Simulation summary

When α-VNaO$_{3}$ is calculated with CHGNet 0.3.0 (machine-learned potential), the V/N is 15 A^3/atom. In the lab, VNaO3 (Cc) shows a volume of 13.74 Å³/atom (diffraction).
When SnK$_{4}$SiO$_{6}$ (space group #11) is calculated with DFT-PBEsol (remark: doubtful), the hole effective mass m$_{h}$* harmonically averaged over directions is 1.999 mₑ.
We ran DFT-PBE on the (110) Al$_{2}$PdAg surface (space group #225) (11.1 Å thick) and found that its surface energy γ is 0.8 J m⁻².
When MoTi$_{3}$Si$_{4}$ (space group #47) ((010) biaxial strain ε$_{∥}$ = -1.5%, ordered-cell indexing) is calculated with optB86b-vdW, the average DOS within approximately ±0.4 eV of the Fermi level is 0.607 states/eV per atom.
When a two-dimensional structure of ordered W$_{0.5}$Mo$_{0.5}$Se$_{2}$ (space group #59) (1-layer) is calculated with HSE06+D3(BJ)-ATM, the ionisation energy is 5.6 eV.
We ran PBE+D3(BJ) on a two-dimensional structure of Cd$_{2}$SbPS$_{6}$ (space group #8) (2L) and found that its cleavage energy E$_{cl}$ is 0.3 J m⁻².
When a Zn substitutional on Ni (site 2 of 2) in Ni$_{3}$CoSi$_{8}$ (space group #47) (1/6 substitution) is calculated with DFT (LDA), the substitution energy E$_{sub}$ is 3.3 eV.
We ran DFT-PBEsol on a neutral missing Hg atom in HgBa (space group #221) (supercell size: 32 atoms) and found that its average DOS within approximately ±0.4 eV of the Fermi level is 0.716 states/eV per atom.